[EAM (force field)] cubic MgCu2 (space group Fd-3m), ε_biax = -0.75% in the (111) plane: mean atomic volume = 15 A^3/atom; vs measured: unstrained MgCu2 (Fd-3m): volume = 14.42 Å³/atom (diffraction)
[CHGNet 0.3.0 (machine-learned potential)] MgBa2TeO6 (space group Fm-3m): mean atomic volume = 14 A^3/atom
[rigid-ion Morse (force field)] cubic BaSrZrGeO6 (space group F-43m): mean atomic volume = 13 A^3/atom
[DFT-PBEsol] cubic perovskite yttrium orthoaluminate, at a pressure of 7.5 GPa: mean atomic volume = 10 A^3/atom; vs measured: YAlO3 (P63/mmc) at ambient pressure: volume = 12.34 Å³/atom (diffraction)
[AM05] CsCl (space group Pm-3m), -1.5% biaxial strain in the (110) plane: mean atomic volume = 35 A^3/atom; vs measured: unstrained CsCl (Pm-3m): volume = 34.84 Å³/atom (diffraction)
[GFN1-xTB (tight binding)] orthorhombic ordered Sn0.25Si0.75 (space group Pmma): mean atomic volume = 24 A^3/atom
[DFT (LDA)] tetragonal Ni4CuAl5 (space group P4/m): mean atomic volume = 12 A^3/atom
[PET-OMat-S (machine-learned potential)] Na2BaSi4 (space group Ima2): mean atomic volume = 27 A^3/atom; vs measured: volume = 26.21 Å³/atom (296 K, diffraction)